fluorite cadmium(II) fluoride (Fm-3m), under biaxial strain of +2.25% in the (001) plane by PBEsol => mean atomic volume 13.3 Å3/atom [expt.: unstrained CdF2 (Fm-3m): volume 13.03 Å³/atom (diffraction)]
ordered Ga0.5Al0.5N (R-3m), -0.8% axial strain in the [0001] direction by PET-MAD-S 1.6 (machine-learned potential) => mean atomic volume 8.7 Å3/atom
TiTaZrAl5 (P4/mmm) by PET-OMAD-S (machine-learned potential) => mean atomic volume 16.6 Å3/atom
LaRu2Si2 (I4/mmm) by PET-OMAD-S (machine-learned potential) => mean atomic volume 17.4 Å3/atom
Lu (P63/mmc), at 2 GPa by r2SCAN => mean atomic volume 27.8 Å3/atom [expt.: Lu (P63/mmc) at ambient pressure: volume 29.69 Å³/atom (diffraction)]
zinc blende beryllium selenide (F-43m), -1.5% axial strain in the [111] direction by PET-OMAD-S+D3(BJ) (machine-learned potential) => mean atomic volume 16.2 Å3/atom
rock salt NaCl (Fm-3m) by PBE => mean atomic volume 23.4 Å3/atom [expt.: volume 22.43 Å³/atom (298 K, diffraction)]
ordered Sc0.5Al0.5N (P-4m2) by PBE => mean atomic volume 12.6 Å3/atom
W3Nb (Pm-3m) by PBE => mean atomic volume 17.0 Å3/atom
Al (I41/amd) by r2SCAN => mean atomic volume 18.7 Å3/atom [expt.: Al (Fm-3m): volume 16.60 Å³/atom (diffraction)]
GaAlP2 (P-4m2) by SCAN => mean atomic volume 20.3 Å3/atom
Na2O (Fm-3m), at 7.5 GPa by rev-vdW-DF2 => mean atomic volume 12.6 Å3/atom [expt.: Na2O (Fm-3m) at ambient pressure: volume 14.25 Å³/atom (diffraction)]
strontium nitride hydride (R-3m) by vdW-DF2 => mean atomic volume 20.9 Å3/atom
hcp cadmium metal (P63/mmc) by WC => mean atomic volume 21.1 Å3/atom [expt.: volume 21.59 Å³/atom (diffraction)]
CsZnCl3 (Pm-3m) by MACE-MPA-0+D3(BJ) (machine-learned potential) => mean atomic volume 24.9 Å3/atom
antiperovskite K3OI by PET-OMAD-S (machine-learned potential) => mean atomic volume 29.1 Å3/atom [expt.: volume 29.49 Å³/atom (diffraction)]